| Formula | Space group | Theory | Heat of formation [eV atom⁻¹] | lab value |
|---|---|---|---|---|
| orthorhombic PbZnO2 | Pbca | DFT-r2SCAN | -1.34 | - |
| monoclinic Mn5Fe4As2Se5 | C2/m | DFT-r2SCAN | -0.56 | - |
| monoclinic Cu3GeO4 | P2/m | r2SCANh | -1.08 | - |
| BiInTeSe | R3m | HSE06+D3 | -0.33 | - |
| monoclinic LiNiO2 | P2_1/m | r2SCAN+U | -1.50 | LiNiO2 (R-3m): formation enthalpy -593.2 kJ/mol (powder, 298 K, high-temperature oxide melt drop solution calorimetry) |
| tetragonal ordered MgSe0.5S0.5 | P-4m2 | r2SCAN+rVV10 | -1.54 | - |
| RaInO3 | Pm-3m | DFT-r2SCAN | -1.95 | - |
| Li2In3Ge3 | I-4m2 | DFT-PBEsol | -0.14 | - |
| orthorhombic Hg2CdZnS4 | Pmn2_1 | r2SCAN+rVV10 | -0.53 | - |
| orthorhombic ordered SnTe0.2S0.8 | Cmc2_1 | DFT-r2SCAN | -0.41 | - |
| monoclinic K3Ca2Mo2O8(AsO4) | C2/c | DFT-r2SCAN | -2.42 | - |
| cubic KPo4Te3 | Pm-3m | r2SCAN+rVV10 | -0.23 | - |
| rhombohedral MgInGaTe2Se2 | R3m | r2SCAN+rVV10 | -0.64 | - |
| Hf2Zr2Ta2O13 | C2/m | DFT-r2SCAN | -3.49 | - |
| orthorhombic ordered Zr1.75Ti0.25Ni | Imma | DFT-r2SCAN | -0.23 | - |
| monoclinic Hf4Ni4Ga2SbAs | C2 | DFT-r2SCAN | -0.76 | - |
| GaGeSe | P63mc | r2SCAN+D4 | -0.45 | - |
| orthorhombic HfO2 | Pnma | DFT-r2SCAN | -3.77 | HfO2 (phase not stated): formation enthalpy -1113 kJ/mol (298 K) |
| monoclinic Ta2Mo4C3N3 | Cm | DFT-r2SCAN | -0.52 | - |
| NdCd3P3 | P63/mmc | DFT-r2SCAN | -0.63 | - |
| orthorhombic K3Ba4Sb3O | Cmcm | DFT-r2SCAN | -1.19 | - |
| monoclinic MgAs4 | P2_1/c | DFT-r2SCAN | -0.30 | MgAs4 (P41212): formation enthalpy -126 kJ/mol (298 K) |
| cubic MgPtSn | F-43m | DFT-PBEsol | -0.67 | - |
| Hf3Co2Cu2Sb4 | Cmm2 | DFT-r2SCAN | -0.41 | - |
| monoclinic Hg2GaTe3I | P2_1 | r2SCAN+rVV10 | -0.29 | - |
| rhombohedral Ti4Nb3C2N5 | R-3m | DFT-r2SCAN | -1.44 | - |
| hexagonal ordered W0.5Mo0.5Se2 | P-6m2 | HSE06+D3 | -0.69 | - |
| tetragonal Ag2CoSnS4 | I-4 | r2SCAN+rVV10 | -0.37 | - |
| UWO6 | P21/c | r2SCAN+U | -2.76 | - |
| tetragonal Ru3ZnSi4 | P-4n2 | DFT-HSE06 | -0.65 | - |
| orthorhombic La2Si2O7 | Pnma | DFT-r2SCAN | -3.47 | - |
| V3Co2PN | P4/mmm | DFT-r2SCAN | -0.49 | - |